First-principles data

| Crystal | Space group | Case | Theory | Remark | Result | measured |
|---|---|---|---|---|---|---|
| MgCdTeSe | Cm, No. 8 | superlattice with a 4 + 4 repeat | GGA-PBEsol | - | formation energy -0.67 eV atom⁻¹ | - |
| Ge$_{2}$SeTe | Pm, No. 6 | - | HSE06 hybrid DFT | - | calculated electronic band gap 0.21 eV | - |
| Au$_{2}$In$_{3}$ | P-3m1, No. 164 | - | r2SCAN meta-GGA | - | N(E) within ~0.4 eV of E$_{F}$ 0.344 states/eV per atom | - |
| VZnGa$_{2}$ | I-4m2, No. 119 | - | vdW-DF | - | calculated electronic band gap 0.00 eV | - |
| TaMoS$_{3}$Se | Pmc2$_{1}$, No. 26 | - | rev-vdW-DF2 | - | formation energy -1.02 eV atom⁻¹ | - |
| ZrTiMn$_{4}$ | F-43m, No. 216 | - | GGA-PBEsol | - | C$_{44}$ 60.02 GPa; largest local spin magnetic moment μ$_{spin}$ 0.686 μ_B; Poisson's ratio (Voigt–Reuss–Hill average) 0.380; v$_{L}$ (polycrystal) 6.117 km s⁻¹; aggregate shear-wave velocity V$_{S}$ 2.694 km s⁻¹; elastic Debye temperature θ$_{D}$ 384.4 K | - |
| PbSiGe$_{6}$C$_{2}$ | Imm2, No. 44 | superlattice with a 1 + 1 repeat | r2SCAN meta-GGA | - | average distance between Pb and its 4 nearest neighbours 2.965 angstrom | - |
| Ta$_{2}$V$_{2}$GeSi | P4mm, No. 99 | - | SevenNet-0 (machine-learned potential) | - | Hill-averaged shear modulus G$_{H}$ 28.44 GPa; E$_{VRH}$ 80.99 GPa; C$_{11}$ 172.7 GPa; C$_{12}$ 170.0 GPa; C$_{13}$ 166.2 GPa; C$_{33}$ 305.8 GPa | - |
| TaTiNbMo$_{3}$ | P2/m, No. 10 | superlattice with a 1 + 1 repeat | WC | doubtful: it includes the strain energy of another functional's geometry | formation energy -0.09 eV atom⁻¹ | - |
| BaSrFe2Co2P4 | C222 | 2 + 2 superlattice | DFT-LDA | - | N(E) within ~0.4 eV of E$_{F}$ 0.560 states/eV per atom | - |
| AuPO$_{2}$ | Pm, No. 6 | - | HSE06+D3 | - | average distance between Au and its 2 nearest neighbours 2.158 angstrom | - |
| Ag$_{2}$Ga | Cmcm, No. 63 | - | HSE06 hybrid DFT | - | calculated electronic band gap 0.00 eV | - |
| PtAuNiGa | P4/mmm, No. 123 | superlattice with a 2 + 2 repeat | GGA-PBEsol | - | density 15.32 g cm⁻³; ⟨d$_{NN}$⟩ 2.654 angstrom; length of lattice vector a 3.947 angstrom; c lattice constant 14.48 angstrom; average distance between Pt and its 12 nearest neighbours 2.684 angstrom; average distance between Au and its 12 nearest neighbours 2.748 angstrom | - |
| Zr$_{2}$Ti$_{2}$Mn$_{3}$Rh | P4mm, No. 99 | superlattice with a 2 + 2 repeat | PET-OMat-S (machine-learned potential) | doubtful: it relaxed to a cell whose proportions differ from the given one's by over 8% | formation energy -0.34 eV atom⁻¹ | - |
| ZrTiTa2V4Ge4 | Pmm2 | 1 + 1 superlattice | MS2 | doubtful: it includes the strain energy of another functional's geometry | formation energy -0.60 eV atom⁻¹ | - |
| Nb2SnSiAs2 | P-4m2 | 1 + 1 superlattice | HSE06 hybrid DFT | - | calculated electronic band gap 0.00 eV | - |
| Ag$_{2}$AlGaO$_{4}$ | P-3m1, No. 164 | superlattice with a 3 + 3 repeat | DFT-LDA | doubtful: it includes the strain energy of another functional's geometry | formation energy -1.98 eV atom⁻¹ | - |
| CsPbP | R3m | - | HSE06 hybrid DFT | - | V/N 35.9 Å³ per atom | - |
| CsTlPdSe$_{2}$ | Imm2, No. 44 | - | HSE06 hybrid DFT | - | V/N 31.4 Å³ per atom | - |
| NbNiPd | Pmmm | 1 + 1 superlattice | SevenNet-l3i5 (machine-learned potential) | - | Hill-averaged shear modulus G$_{H}$ 51.88 GPa; E$_{VRH}$ 143.2 GPa; Poisson's ratio (Voigt–Reuss–Hill average) 0.380; v$_{L}$ (polycrystal) 5.229 km s⁻¹; aggregate shear-wave velocity V$_{S}$ 2.300 km s⁻¹; elastic Debye temperature θ$_{D}$ 316.6 K | - |
| Mo$_{2}$IrPt$_{5}$ | Amm2, No. 38 | - | GGA-PBEsol | - | V/N 14.9 Å³ per atom | - |
| GaAlRe2Si2 | P4mm | 1/1 SL | r²SCAN-L | - | formation energy -0.35 eV atom⁻¹ | - |
| ZrTaCo | Fmmm, No. 69 | - | MACE-MPA-0 (machine-learned potential) | - | formation energy -0.22 eV atom⁻¹ | - |
| Ag$_{3}$Sn | I4/mmm, No. 139 | - | r2SCAN meta-GGA | - | V/N 18.9 Å³ per atom | Ag3Sn (Pmmn): volume 18.49 Å³/atom (diffraction) |